Simulation summary

Task: estimate the r²SCAN+rVV10 result for CsInAl2Cl8 (R-3).
Answer: calculated energy band gap 4.46 eV

Task: estimate the r²SCAN+rVV10 result for Rb2UHfS6 (R-3m).
Answer: calculated energy band gap 0.45 eV

Q: What does HSE06 give for Sr2YRhO6 (Fm-3m)?
A: The calculated energy band gap is 0.84 eV.

Task: estimate the r²SCAN+rVV10 result for K2MnCr2Te6 (C2/m).
Answer: calculated energy band gap 0.00 eV

Q: What does HSE06 give for BaLa2Ti3O10 (Cmcm)?
A: The calculated energy band gap is 3.61 eV.
Measurements on BaLa2Ti3O10 (C222) find a band gap of 3.33 eV (powder, diffuse reflectance).

Task: estimate the r²SCAN result for Cu4Zn3 (Immm).
Answer: calculated energy band gap 0.00 eV

Task: estimate the HSE06 result for Dy2GeBr2 (P-3m1) (remark: 4f levels left out).
Answer: calculated energy band gap 0.41 eV

Q: What does HSE06 give for BaMo3O10 (P21/c)?
A: The calculated energy band gap is 3.76 eV.

Q: What does HSE06 give for Y3BiS2 (P-3m1)?
A: The calculated energy band gap is 0.00 eV.

Q: What does HSE06 give for RbNa2CrF8 (P-1)?
A: The calculated energy band gap is 3.35 eV.

Q: What does HSE06 give for HgInTeI (P3m1)?
A: The calculated energy band gap is 1.46 eV.

Task: estimate the HSE06 result for C16H28N6O18P4Zn2 (P-1).
Answer: calculated energy band gap 5.42 eV

Task: estimate the HSE06 result for Ca4Mg4O(PO4)4F3 (C2).
Answer: calculated energy band gap 3.47 eV

Task: estimate the HSE06 result for Zr3BS2 (C2/m).
Answer: calculated energy band gap 0.00 eV

Task: estimate the HSE06 result for La2AuAs2O (C2/m).
Answer: calculated energy band gap 0.25 eV

Task: estimate the r²SCAN+rVV10 result for KTbTeSe (R3m) (remark: 4f levels left out).
Answer: calculated energy band gap 1.63 eV

Task: estimate the r²SCAN result for La3ScIn2 (Cmmm).
Answer: calculated energy band gap 0.00 eV

Q: What does HSE06 give for C6H6Au2N4Sn (C2/c)?
A: The calculated energy band gap is 2.78 eV.

Task: estimate the HSE06 result for RaAmF5 (C2/c).
Answer: calculated energy band gap 3.80 eV

Task: estimate the HSE06 result for EuAgScS3 (C2/m).
Answer: calculated energy band gap 0.81 eV

Q: What does HSE06 give for SrAm2(PO4)2 (R-3m)?
A: The calculated energy band gap is 2.53 eV.

Q: What does HSE06 give for InAlN2 (Pna21)?
A: The calculated energy band gap is 2.78 eV.
As measured, Al0.5In0.5N (alloy, wurtzite, P63mc) has an optical gap of 2.56 eV (film, sputtered on sapphire, degenerate n-type 10^20-10^21 cm-3, Burstein-Moss shifted).

Task: estimate the HSE06 result for Tl4ICl3 (Cmmm).
Answer: calculated energy band gap 2.58 eV

Q: What does HSE06 give for BaCl2·2H2O (P21/c)?
A: The calculated energy band gap is 6.84 eV.

Q: What does HSE06 give for YbGa2Se4 (Cccm)?
A: The calculated energy band gap is 1.73 eV.

Task: estimate the HSE06 result for Pt2Ge (Pnma).
Answer: calculated energy band gap 0.00 eV

Q: What does r²SCAN give for BaPdSn (P21/c)?
A: The calculated energy band gap is 0.00 eV.

Q: What does r²SCAN give for Rb3Sr2BiO6 (C2/m)?
A: The calculated energy band gap is 2.03 eV.

Q: What does HSE06 give for KInUCl6 (P-31c)?
A: The calculated energy band gap is 2.93 eV.

Q: What does HSE06 give for Pd7SnSe2 (I4/mmm)?
A: The calculated energy band gap is 0.00 eV.

Task: estimate the HSE06 result for CuMnSe2 (P-4m2).
Answer: calculated energy band gap 0.00 eV

Q: What does HSE06 give for RbNi4(PO4)3 (Pnnm)?
A: The calculated energy band gap is 4.59 eV.